Task: estimate the GGA-PBEsol result for AgAuS (Pbcm).
Answer: volume per atom 23.4 Å³/atom

Task: estimate the r²SCAN+rVV10 result for Mg2ZrI6 (P-3m1).
Answer: volume per atom 33.9 Å³/atom

Q: What does r²SCAN+rVV10 give for Ta3WS8 (R3m)?
A: The volume per atom is 19.1 Å³/atom.

Q: What does r²SCAN give for SrCu3 (P-62m)?
A: The volume per atom is 20.8 Å³/atom.

Task: estimate the r²SCAN result for Ca3La3Sb4 (P4/nmm).
Answer: volume per atom 33.2 Å³/atom

Task: estimate the HSE result for CsSnICl2 (Cm).
Answer: volume per atom 43.0 Å³/atom

Q: What does r²SCAN+D3 give for Te11Cl2 (C2)?
A: The volume per atom is 33.8 Å³/atom.

Q: What does GGA-PBE give for Zr2Bi (Pmmn)?
A: The volume per atom is 24.0 Å³/atom.

Q: What does GGA-PBE give for Cs3VCO8 (Cm)?
A: The volume per atom is 20.1 Å³/atom.
In experiments on it, the volume is 18.91 Å³/atom (296 K, diffraction).

Q: What does r²SCAN+rVV10 give for Sc2OCl (P-3m1)?
A: The volume per atom is 16.4 Å³/atom.

Task: estimate the r²SCAN+U result for Li2Fe2MoO5 (P-1).
Answer: volume per atom 9.8 Å³/atom

Task: estimate the r²SCAN result for LaHf2Zn9 (R-3m).
Answer: volume per atom 16.8 Å³/atom

Q: What does GGA-PBE give for Cs2CaF4 (I4/mmm)?
A: The volume per atom is 22.4 Å³/atom.

Task: estimate the r²SCAN result for AgZnPS4 (I-4).
Answer: volume per atom 22.2 Å³/atom
Measurements on AgZnPS4 (Pna21) find a volume of 20.59 Å³/atom (diffraction).

Task: estimate the GGA-PBE result for MnPtBe2 (Fm-3m).
Answer: volume per atom 10.9 Å³/atom

Task: estimate the r²SCAN+rVV10 result for LiHo(CN2)2 (Pnnm).
Answer: volume per atom 12.6 Å³/atom

Task: estimate the r²SCAN+U result for CaMnTc2O6 (Pmn21).
Answer: volume per atom 11.2 Å³/atom

Task: estimate the GGA-PBE result for BeSiO3 (R-3c).
Answer: volume per atom 7.5 Å³/atom

Task: estimate the r²SCAN result for Mn4BiSb3 (Pmm2).
Answer: volume per atom 22.3 Å³/atom

Q: What does GGA-PBE give for La3CrAs5 (P63/mcm)?
A: The volume per atom is 23.0 Å³/atom.

Q: What does r²SCAN give for Rh3PdAl3 (R-3)?
A: The volume per atom is 13.5 Å³/atom.

Q: What does r²SCAN give for Mn2Sn (P63/mmc)?
A: The volume per atom is 17.7 Å³/atom.
Measurements on it find a volume of 15.48 Å³/atom (diffraction).

Task: estimate the vdW-DF3-opt2 result for BiHgS2Cl (P21/m).
Answer: volume per atom 25.8 Å³/atom

Q: What does r²SCAN+U give for CaNi3O4 (Pm-3n)?
A: The volume per atom is 9.9 Å³/atom.